Computed values

crystal & symmetry & case & functional & remark & result & observed \\
\hline
orthorhombic Al2PAs & Pmn2_1, orthorhombic & -2.4% uniaxial deformation along [010] & DFT (PBEsol) & - & mean electron effective mass 0.33 electron masses & - \\
Sr3SnSe & Pm-3m & - & GAM & - & longitudinal speed of sound in a polycrystal 3.561 km/s; transverse speed of sound in a polycrystal 2.137 km/s; elastic Debye temperature 203.2 K & - \\
monoclinic silicon tetrahydride & C2/c, monoclinic & under 2 GPa & r2SCAN0 & doubtful: the result may owe much to the strain of another method's geometry & median energy of the optical transitions 10.96 eV & - \\
W3VS3Se5 & P3m1 & - & rev-vdW-DF2 & - & density of states within about 0.4 eV of the Fermi level 0.249 states/eV per atom; spin polarisation near the Fermi level -16.13 %; largest spin moment on one atom 0.640 μB & - \\
orthorhombic NiAg & Pmma, orthorhombic & - & DFT (PBEsol) & - & net magnetic moment 0.13 μB per atom & - \\
LaInTeSe & R3m & - & SevenNet-0 (machine-learned potential) & without LO-TO splitting & highest zone-center phonon frequency 132 cm⁻¹ & - \\
rhombohedral Li5HF4 & R-3m, rhombohedral & +4.5% biaxial strain parallel to (0001) & hybrid DFT (HSE06) & - & calculated smallest direct gap 6.901 eV; hole mass (harmonic mean over directions) 1.538 m_e; energy relative to the unstrained cell 14.19 meV/atom; mean in-plane stress, positive in tension 6.244 GPa & - \\
trigonal silver aluminum disulfide & P3m1, trigonal & -0.5% uniaxial deformation along [11-20] & B3PW91 & - & calculated smallest direct gap 3.199 eV & unstrained AgAlS2 (I-42d): band gap 3.13 eV (single crystal, room-temperature gap) \\
trigonal BaHfN2O8 & P-3m1, trigonal & - & SCAN & - & volume 13.2 Å³ per atom & - \\
orthorhombic NbMnCoPt & Pmmm, orthorhombic & - & GAM & doubtful: it includes the strain energy of another functional's geometry & formation energy -0.14 eV per atom & - \\
arsenic(III) selenide & - & nanosheet & DFT (PBEsol) & - & calculated band gap 0.71 eV & - \\
chalcopyrite silver aluminum diselenide & - & - & PET-MAD-S 1.6 (machine-learned potential) & - & volume 24.6 Å³ per atom & volume 23.83 Å³/atom (diffraction) \\
WMoAuAl5 & Pmm2 & - & r2SCAN+D3(BJ)+SOC & - & volume 14.8 Å³ per atom & - \\
tetragonal Fe2AgGa3 & P4/mmm, tetragonal & - & MACE-MPA-0 (machine-learned potential) & doubtful: it relaxed to a cell whose proportions differ from the given one's by over 8% & volume 13.9 Å³ per atom & - \\
Nb2AlN & P63/mmc & - & r2SCAN+SOC & - & density of states within about 0.2 eV of the Fermi level 0.264 states/eV per atom & - \\
hexagonal ZnWN2 & P6_3/mmc, hexagonal & - & DFT (PBEsol) & - & formation energy -0.41 eV per atom & - \\
cubic Cs2KIrO6 & Fm-3m, cubic & - & DFT (r2SCAN) & - & mean electron effective mass 1.21 electron masses & - \\
KScC2O6 & R-3 & - & DFT (r2SCAN) & - & calculated band gap 4.34 eV & - \\
tetragonal Ti3NbCoAl5 & P4mm, tetragonal & -3% uniaxial deformation along [001], cell otherwise fixed & DFT (PBEsol) & - & calculated band gap 0.00 eV & - \\
orthorhombic AgSbSe & Pnma, orthorhombic & +1.6% uniaxial deformation along [001], cell otherwise fixed & hybrid DFT (HSE06) & - & calculated band gap 0.67 eV & - \\
cubic CsNa2Bi & Fm-3m, cubic & - & HSEsol & - & calculated smallest direct gap 0.604 eV; hole mass (harmonic mean over directions) 0.138 m_e & - \\
cubic Rb3RhH6 & Fm-3m, cubic & - & PET-MAD-S 1.6 (machine-learned potential) & - & volume 16.2 Å³ per atom & - \\
monoclinic C24H28N2O4 & C2/c, monoclinic & - & HSE06+D3(BJ) & - & calculated smallest direct gap 2.427 eV & - \\
monoclinic Pd3In4 & C2/m, monoclinic & - & SevenNet-0 (machine-learned potential) & - & formation energy -0.46 eV per atom & - \\
Cd3BeS3Se & P4/mmm & - & PET-MAD-S 1.6 (machine-learned potential) & - & formation energy -0.53 eV per atom & - \\
hexagonal Zr4C2PSe & P-6m2, hexagonal & - & DFT (r2SCAN) & - & bulk modulus 169 GPa & - \\
rhombohedral RbYbSe2 & R-3m, rhombohedral & -1% biaxial strain parallel to (0001) & CAM-B3LYP & 4f levels left out & calculated smallest direct gap 6.194 eV & - \\
tetragonal MoRh & P4/mmm, tetragonal & -0.8% biaxial strain parallel to (001) & DFT (r2SCAN) & - & lattice constant a 2.706 Å; lattice constant c 3.920 Å; density 11.51 g/cm³; mean distance to the nearest neighbour 2.706 Å; shortest distance from Rh to its first shell of neighbours 2.706 Å; longest distance from Rh to its first shell of neighbours 2.739 Å & - \\
trigonal Ge2SnS2Te & P3m1, trigonal & - & DFT (LDA) & - & hole mass (harmonic mean over directions) 0.471 m_e & - \\
Fe5Co2Ni & P4/mmm & - & DFT (PBEsol) & - & volume 11.0 Å³ per atom & - \\
Mo3Co2Ni & P-6m2 & - & PET-OMat-S (machine-learned potential) & doubtful: the cell is unstable against strain in DFT & shear modulus (Hill average) 34.49 GPa; Young's modulus (Hill average) 98.39 GPa; elastic constant C11 266.4 GPa; elastic constant C12 256.1 GPa; elastic constant C13 149.9 GPa; elastic constant C33 355.9 GPa & - \\
orthorhombic Zr3Ir2Cu & Cmmm, orthorhombic & -4.5% uniaxial deformation along [001] & DFT (r2SCAN) & - & longest distance from Cu to its first shell of neighbours 2.838 Å; mean transverse strain 2.184 % & - \\